Simulation summary

cubic AlNaCs2F6 [No. 225] / r2SCAN meta-GGA / volume 15.9 Å3/atom [measured: AlNaCs2F6 (R-3m): volume 16.46 Å³/atom (diffraction)]
stibnite antimony trisulfide [No. 62], under biaxial strain of +3% in the (001) plane / rVV10 / calculated min. direct gap 1.023 eV [measured: unstrained Sb2S3 (Pnma): smallest direct gap 1.72 eV (single crystal, direct, optical absorption)]
tetragonal AlCuRu2 [No. 99] / HSE06 hybrid DFT / density of states within about 0.2 eV of the Fermi energy 0.309 states/eV per atom / average electron speed at the Fermi level 2.981 10⁵ m/s
trigonal LaLi3As2 [No. 164] / r²SCANh / calculated energy band gap 1.14 eV
Cs2AlVTe4 [C2] / HSE12s / conduction-band effective mass 1.57 mₑ
triclinic VNIF3 [No. 2] / HSE06+D3(BJ) / ΔH_f -1.76 eV per atom
tetragonal Cu2PdY3 [No. 123] / HSE06 hybrid DFT / density of states within about 0.2 eV of the Fermi energy 0.591 states/eV per atom / VRH shear modulus G 37.73 GPa / modulus of elasticity (Hill average) 96.86 GPa / C11 134.6 GPa / C12 45.22 GPa / C13 46.83 GPa
Ga3As2Sb [Pmn21] / r2SCAN meta-GGA (remark: without LO-TO splitting) / highest optical phonon frequency at Γ 265 1/cm
tetragonal Al3Co2Cu [No. 123] / HSE06 hybrid DFT / ΔH_f -0.36 eV per atom
Ga2Sc3N5 [R3m] / DFT (PBEsol) / static dielectric constant 12.5
triclinic ZnMg5TeS2Se3 [No. 1] / DFT (PBEsol) / hole effective mass (harmonic mean over directions) 0.598 mₑ / VRH shear modulus G 16.17 GPa / modulus of elasticity (Hill average) 43.78 GPa / highest Γ-point phonon frequency of the simulation cell 324.7 1/cm / enthalpy of mixing ΔH_mix from the R3 end members Mg5ZnS3Se3 and Mg5ZnTe3Se3 0.340 meV atom⁻¹ / Poisson's ratio (Hill) 0.354
Cd2HgZnS4 [R3m] / Stillinger-Weber (force field) / C44 29.89 GPa / Poisson's ratio (Hill) 0.293 / longitudinal wave speed c_L in a polycrystal 4.678 km/s / polycrystalline transverse sound velocity 2.530 km/s / Debye temperature from elastic wave velocities 293.5 K
tetragonal GaNa2LuS4 [No. 82] / HSE06 hybrid DFT / calculated min. direct gap 4.319 eV
β-tungsten monoboride, +1.2% [010] uniaxial strain / DFT-LDA / density of states within about 0.2 eV of the Fermi energy 0.411 states/eV per atom / average electron speed at the Fermi level 6.565 10⁵ m/s
orthorhombic MoHf3C4 [No. 65] / DFT (PBEsol) / ΔH_f -0.75 eV per atom
monoclinic Sr2SiF8 [No. 12], +2% [001] uniaxial strain / r²SCANh / calculated energy band gap 8.60 eV
monoclinic PtZrHfTe4S2 [No. 8] / BLYP (remark: doubtful: it includes the strain energy of another functional's geometry) / enthalpy of mixing ΔH_mix from the Cm end members HfZrPtS6 and HfZrPtTe6 99.03 meV atom⁻¹
BaSrAs2 [P-6m2] / MS2 (remark: doubtful: it includes the strain energy of another functional's geometry) / ΔH_f -1.16 eV per atom
rhombohedral RhKSe2 [No. 166] / HSE06 hybrid DFT / volume 22.7 Å3/atom
NbIr [P4/mmm] / DFT-LDA / density of states within about 0.4 eV of the Fermi energy 0.805 states/eV per atom
tetragonal Ir3Ru [No. 139] / r2SCAN meta-GGA / room-temperature resistivity 5.8 micro-ohm cm
Sn3Ge8Pb [P3m1], -1.5% biaxial strain in the (11-20) plane / DFT (PBEsol) / volume 26.6 Å3/atom
KNbS2 [P63/mmc] / r2SCAN meta-GGA / a 3.461 Å / unit cell dimension c 15.54 Å / theoretical density 4.039 g/cm^3 / average distance from each atom to its closest neighbor 2.661 Å [measured: a = 3.345, c = 16.22 Å (diffraction)]
tetragonal Al2CuNiRu [No. 107] / r2SCAN meta-GGA / volume 12.4 Å3/atom